CsRbHgGeSe4 (I222) by r²SCAN → static permittivity 10
Sc2ZrN (Immm) by r²SCAN → density of states within about 0.2 eV of the Fermi level 0.824 states/eV per atom, mean Fermi velocity 2.806 10⁵ m/s, Drude plasma energy (mean over directions) 3.345 eV, resistivity times mean free path, ρλ (mean over directions) 15.03 10⁻¹⁶ Ω m²
Tl2MnSnTe4 (I-42m) by CAM-B3LYP → largest spin moment on one atom 4.636 μB
Nb5Mo3 (P4/mmm), under biaxial strain of +2% in the (100) plane, other dimensions fixed by GGA-PBEsol → density of states within about 0.2 eV of the Fermi level 0.815 states/eV per atom, energy relative to the unstrained cell 20.70 meV/atom, mean in-plane stress, positive in tension 9.386 GPa
A15 Ta3Au (Pm-3n), +0.5% uniaxial strain along [001] by MACE-MPA-0 (machine-learned potential) (remark: without LO-TO splitting) → top optical phonon 88 cm-1
BaZnGe (P63/mmc), +1.6% (0001) biaxial strain by HSEsol → computed band gap 0.0 eV
CO2 (C2), -3% biaxial strain in the (001) plane by r²SCAN → static permittivity 5; vs measured: unstrained CO2 (Pa-3): static permittivity = 2.12 (polycrystal, 96% dense, time-domain reflectometry)
MnZn5 (Cmmm) by GGA-PBEsol → volume 13 Å³/atom
GaAlP2 (R3m), under biaxial strain of +1.5% in the (0001) plane, other dimensions fixed by GFN1-xTB (tight binding) → lowest optical phonon at the zone centre (negative if imaginary) 83.62 cm⁻¹
SrSnNb2O8 (C2/m) by HSE12s (remark: without LO-TO splitting) → top optical phonon 960 cm-1
PtPbF6 (R-3) by GGA-PBEsol → energy of formation -1.8 eV/atom
LaNiAl4Ge2 (R-3m), +1% (0001) biaxial strain by r²SCAN → lowest optical phonon at the zone centre (negative if imaginary) 80.95 cm⁻¹
BaSrHf3Se8 (Cm) by GGA-PBEsol → bulk modulus 44 GPa
YTi2N3 (I4/mmm), P = 4.5 GPa by r²SCAN → density of states within about 0.2 eV of the Fermi level 0.393 states/eV per atom
InGa2Al3Sb6 (P3m1), P = 3 GPa by GGA-PBEsol → volume 28 Å³/atom
Cd4Zn3S5Te2 (R3m), +0.5% (0001) biaxial strain by PET-OMat-S+D3(BJ) (machine-learned potential) → lowest optical phonon at the zone centre (negative if imaginary) 16.04 cm⁻¹
SnSi3Ge4 (R3m) by HSE12s+SOC → computed smallest direct gap 0.294 eV
Ti3MoIr2 (Cmmm), +0.5% (001) biaxial strain by r²SCAN → lowest optical phonon at the zone centre (negative if imaginary) 110.4 cm⁻¹
GeSn2 (P3m1), uniaxial strain ε = +4.5% along [0001] by vdW-DF-cx → density of states within about 0.4 eV of the Fermi level 0.178 states/eV per atom
CaCd2ZnSe4 (R3m) by HSE06 → computed band gap 1.8 eV
FePd (I41/amd) by HSE06 → net moment 1.8 μB/atom; vs measured: FePd (alloy, Fm-3m): saturation moment per atom = 1.685 μB (magnetic induction)
VCr2W3Pt6 (C2/m) by PET-OMat-S (machine-learned potential) → elastic Debye temperature 361.2 K
Fe2ZnGaAl2 (Amm2) by LDA → density of states within about 0.4 eV of the Fermi level 0.763 states/eV per atom
CoCuAl2 (P4/mmm), lattice parameters set to TiCuAl2 values by HSE06 → net moment 0.3 μB/atom
Mg2CdZnSe4 (P-4m2) by OFR2 → mean electron mass 0.16 m_e
Sr3Ti2ZrO9 (P-3m1) by GGA-PBEsol → lowest optical phonon at the zone centre (negative if imaginary) -35.08 cm⁻¹, mean electronic relative permittivity 5.628, long-wavelength refractive index (mean over directions) 2.372, birefringence (extraordinary less ordinary index) -0.003
VPtSi (P63/mmc) by LDA → density of states within about 0.2 eV of the Fermi level 1.046 states/eV per atom, spin polarisation near the Fermi level 2.62 %, largest spin moment on one atom 0.052 μB
Li6PO5F (F-43m) by HSE06 → computed smallest direct gap 7.187 eV
Ti2GeC (R3m) by vdW-DF2 → volume 14 Å³/atom
MgZrIrCo (F-43m) by MACE-MPA-0 (machine-learned potential) → longitudinal speed of sound in a polycrystal 4.801 km/s, transverse speed of sound in a polycrystal 2.482 km/s, elastic Debye temperature 328.4 K
MgZr3 (Fmmm) by r²SCAN → density of states within about 0.4 eV of the Fermi level 0.947 states/eV per atom
NaLiTeO4 (I-4), +0.8% uniaxial strain along [110] by PET-OMAD-S (machine-learned potential) → volume 17 Å³/atom